| Crystal | Symmetry | Case | measured | Theory | Remark | Result |
|---|---|---|---|---|---|---|
| LaMgBi₂ | I4/mmm | - | - | HISS | - | volume 30 A^3/atom |
| BiSF | P63mc | - | - | PET-MAD-S 1.6+D3(BJ) (machine-learned potential) | - | heat of formation -1.4 eV/atom |
| MgHg₂S₃ | Cc | - | - | hybrid DFT (HSE06) | - | volume 25 A^3/atom |
| Mn6PtAl | Pm-3 | - | - | MACE-MPA-0 (machine-learned potential) | - | bulk modulus B0 113 GPa |
| Co₃RuNi₄Si₄ | P1̄ | +1% biaxial strain parallel to (100) | - | MACE-MPA-0 (machine-learned potential) | - | volume 11 A^3/atom |
| InBN₂ | P3m1 | in the GaBN₂ lattice | - | HSEsol | - | electron effective mass 0.37 mₑ |
| SiBr3 | R-3 | on the lattice of SiI3 | - | HSE06+D3 | - | theoretical energy gap 5.3 eV |
| Ca2ScCu4Ge3 | P-4m2 | - | - | SCAN+rVV10 | - | heat of formation -0.5 eV/atom |
| Cu3IrIn8 | Pm-3m | at 4.5 GPa | - | HISS | - | theoretical energy gap 0.0 eV |
| ordered In₀.₆Al₀.₄P₀.₈As₀.₂ | Imm2 | - | - | hybrid DFT (HSE06) | - | theoretical direct band gap 1.977 eV |
| NiAs-type MgTe | P63/mmc | -1% uniaxial strain along [1-100] | unstrained MgTe (F-43m): band gap 3.6 eV | DFT (r2SCAN) | - | theoretical direct band gap 2.794 eV |
| Ir₂PtAl₃ | P4/mmm | in the Co₂PtAl₃ lattice | - | TPSS | - | N(E) within ~0.2 eV of EF 0.190 states/eV per atom |
| Ta2Ni2AlIn | P-4m2 | on the lattice of Ta2Pt2AlIn | - | DFT (LDA) | - | elastic stiffness coefficient c44 59.23 GPa; polycrystalline Poisson's ratio ν (Hill average) 0.206; longitudinal sound velocity vl (polycrystalline) 4.265 km/s; transverse elastic wave velocity in the polycrystal 2.596 km/s; elastic Debye temperature θD 322.5 K |
| Rh2O3(II)-type Fe₂O₃ | Pbcn | -1.5% biaxial strain parallel to (100) | unstrained Fe2O3 (hematite, R-3c): density 5.25 g/cm³ | DFT (r2SCAN) | - | cell length a 7.589 angstrom; cell parameter along the b axis 5.026 angstrom; unit cell dimension c 5.177 angstrom; D_calc 5.372 g/cm^3; average nearest-neighbor distance 1.962 angstrom; shortest Fe nearest-neighbour distance 1.961 angstrom |
| TiTaCo₄Ni₂ | Pmm2 | in the TiTaCo₄Pt₂ lattice | - | DFT (PBEsol) | - | N(E) within ~0.2 eV of EF 0.818 states/eV per atom; spin polarization near the Fermi level -75.18 %; largest local spin magnetic moment μ_spin 1.084 Bohr magnetons; magneto-crystalline anisotropy energy per atom (positive values indicate an easy axis) -0.017 meV/atom; volumetric magnetocrystalline anisotropy Kmc (positive for easy axis, negative for easy plane) -0.216 MJ/m³; orbital moment m_orb of the most strongly magnetic element 0.042 Bohr magnetons |
| NaSbTe₂ | R3m | - | - | DFT (r2SCAN) | - | orientationally averaged effective hole mass (harmonic average) 0.516 mₑ |
| ZrFeH | Pmma | - | - | rVV10 | - | theoretical energy gap 0.0 eV |
| PuNi3 | Pm-3m | - | - | DFT (PBEsol) | doubtful | N(E) within ~0.2 eV of EF 2.809 states/eV per atom; spin polarization near the Fermi level 96.60 %; largest local spin magnetic moment μ_spin 4.411 Bohr magnetons |
| Zr₂Si | I4/mcm | [110] axis strained uniaxially by +2.4% | unstrained Zr2Si (tetragonal, I4/mcm): band gap 0 eV (metallic, no gap) | DFT (PBEsol) | - | theoretical energy gap 0.0 eV |
| 2H-WTe₂ | - | [112̄0] axis strained uniaxially by +1.5% | WTe2 (6-layer polytype, Pmn21): band gap 0.03 eV (film, doped, 2 layers, 10 K, ARPES) | MN12-SX | - | theoretical energy gap 1.3 eV |
| TaCr2InB4 | Pmmm | - | - | DFT (PBEsol) | - | N(E) within ~0.2 eV of EF 0.482 states/eV per atom; arithmetic mean of the Voigt and Reuss shear moduli 111.2 GPa; Hill-averaged Young's modulus 286.0 GPa; polycrystalline Poisson's ratio ν (Hill average) 0.285; longitudinal sound velocity vl (polycrystalline) 6.369 km/s; transverse elastic wave velocity in the polycrystal 3.491 km/s |
| SnInBiTe₄ | - | nanosheet | - | DFT (PBEsol) | doubtful | ionization potential (IP) 5.1 eV |
| Li5HCl4 | I4/mmm | -1% uniaxial strain along [110] | - | AM05 | - | theoretical direct band gap 4.625 eV |
| Ni₂CoAl₃ | P3m1 | - | - | DFT (r2SCAN) | - | N(E) within ~0.2 eV of EF 0.603 states/eV per atom; spin polarization near the Fermi level -33.88 %; arithmetic mean of the Voigt and Reuss shear moduli 67.97 GPa; Hill-averaged Young's modulus 175.5 GPa; elastic stiffness coefficient c11 223.1 GPa; elastic stiffness coefficient c12 104.3 GPa |
| AgZnPO4 | I-4 | - | - | DFT (PBEsol) | - | heat of formation -1.6 eV/atom |
| WNb₂Ge₂Si₄ | C2/m | +3% strain along [001], no Poisson relaxation | - | DFT (PBEsol) | - | N(E) within ~0.2 eV of EF 0.282 states/eV per atom; strain energy 15.39 meV/atom; stress along the uniaxial loading direction (positive for tension) 10.90 GPa |
| Cs₂U₂O₇ | C2/m | +1.5% biaxial strain parallel to (001) | - | DFT (r2SCAN) | - | cell length a 14.79 angstrom; cell parameter along the b axis 4.402 angstrom; unit cell dimension c 7.469 angstrom; D_calc 6.386 g/cm^3; average nearest-neighbor distance 2.161 angstrom; shortest O nearest-neighbour distance 1.844 angstrom |
| Pd₄AuNiSn₄ | Pm | - | - | DFT (r2SCAN) | - | volume 19 A^3/atom |
| Ta₂IrAl₃ | P6₃/mmc | under 8 GPa | - | AM05 | - | N(E) within ~0.4 eV of EF 0.505 states/eV per atom |
| WRe₂S₄Se₂ | P6̄m2 | - | - | HSEsol | doubtful: a missing or small moment may come from starting with too little spin, or none | largest local spin magnetic moment μ_spin 0.010 Bohr magnetons |
| Co₃Ni₃Ge₂Si₄ | Pm | under 16 GPa | - | DFT (r2SCAN) | - | maximum first-shell bond length around silicon 2.634 angstrom; volume change -7.533 % |
| C₅H₃ClN₂O₂ | P1 | under 4 GPa | - | r²SCAN+D3(BJ) | - | maximum first-shell bond length around nitrogen 1.326 angstrom; volume change -15.12 % |